Computed values

formula; symmetry; case; theory; atomic volume [Å³/atom]; measured
AlO8ScTa2; Imm2; -; HSE06 hybrid DFT; 11; -
MgPd3Sc2; P4/mmm; at 10 GPa; r2SCAN meta-GGA; 16; -
NbPt; P4/mmm; -; TM; 16; -
HfPtSi; F-43m; at 7.5 GPa; SCAN+rVV10; 17; HfPtSi (Pnma) at ambient pressure: volume = 15.91 Å³/atom (diffraction)
AsCa2KRbSb; P4mm; -; r2SCAN meta-GGA; 37; -
K2NbO6Ta; Imm2; -; DFT (PBEsol); 13; -
CGeHf3; Cmcm; -; HSE06 hybrid DFT; 17; -
Al3As3B4Sb4; R3m; -; DFT (PBEsol); 20; -
AlAs4Ga2In; I-4; -; DFT (PBEsol); 24; -
Co2LaSiSn; I4mm; -; r2SCAN meta-GGA; 18; -
AgSi2SrZn2; P-3m1; -; optB86b-vdW; 19; -
MnPbPd2; Fm-3m; (001)-plane biaxial strain: +1.2%; PET-OMat-S (machine-learned potential); 18; -